Task: estimate the mBJ result for paraelectric TaLiO₃.
Answer: me* 0.79 mₑ

Task: estimate the SevenNet-0 (machine-learned potential) result for Al₂CuIrSc₄ (space group R3̄m).
Answer: E_form -0.56 eV/atom

When In0.5Ga0.5Sb (alloy, F-43m) at ambient pressure is measured, the band gap is 0.34 eV.
Q: What does DFT (LDA) give for ordered In₀.₅Ga₀.₅Sb (space group P3m1) (under an applied pressure of 6 GPa)?
A: The computed bandgap is 0.00 eV.

Task: estimate the DFT-PBE result for H₄CoO₂BrCl (space group Cm).
Answer: total magnetic moment per atom 0.33 Bohr magnetons per atom

Task: estimate the SevenNet-l3i5 (machine-learned potential) result for Sr2TiSnO6 (space group Fm-3m).
Answer: E_form -2.67 eV/atom

Task: estimate the PBE+D3(BJ) result for cubic Li3Bi (space group Fm-3m) (-2.25% uniaxial strain along [111]).
Answer: mean atomic volume 17.3 Å3/atom

Task: estimate the DFT-PBEsol result for SnCd2Se2Te (space group P3m1) (at 1.5 GPa).
Answer: ΔV/V -2.262 %

Q: What does DFT (LDA) give for PbHfGeSiO₈ (space group P1̄)?
A: The mean atomic volume is 10.6 Å3/atom.

Task: estimate the rigid-ion Morse (force field) result for ordered Sn₀.₇₅Ge₀.₂₅O₂ (space group Pmm2).
Answer: mean atomic volume 11.3 Å3/atom

Measurements on unstrained ZnTe (F-43m) find a band gap of 2.26 eV (bulk).
Task: estimate the r²SCANh result for ZnTe (space group P63mc) (+1% uniaxial strain along [0001]).
Answer: computed bandgap 2.46 eV

Task: estimate the DFT-PBEsol result for Ni₃RuGe₂Si₂ (space group Pm).
Answer: volumetric mass density 7.728 g/cm³, average nearest-neighbor distance ⟨dNN⟩ 2.332 angstrom, a 5.487 angstrom, b-axis lattice constant 3.102 angstrom, cell length c 6.041 angstrom and β (conventional cell) 90.07 degrees

When MnNiSb (F-43m) is measured, the ordered moment is 3.79 μB (for Mn, at 15 K, by polarised neutron scattering).
Q: What does DFT (r2SCAN) give for half-Heusler MnNiSb (space group F4̄3m)?
A: The electronic density of states near the Fermi level (within about 0.2 eV) is 0.246 states/eV per atom, the average Fermi velocity is 8.381 10⁵ m/s, the spin polarisation near the Fermi level is 76.64 % and the maximum spin magnetic moment on a single atom is 3.782 μB.